Simulation summary

TiSiO4 (Cmmm) was studied in LDA, where its maximum distance from Si to its first-shell neighbors equals 1.799 angstrom.
Experiment gives Te (P3221) a volume of 33.99 Å³/atom (diffraction). Te-I was studied in optB86b-vdW, where its volume equals 33.3 Å³ per atom.
Within PBEsol, VWO5 (Amm2) is found to have a volume of 12.4 Å³ per atom.
Within SevenNet-0+D3(BJ) (machine-learned potential), Zn3V2O8 (Cmce) is found to have a volume of 11.4 Å³ per atom.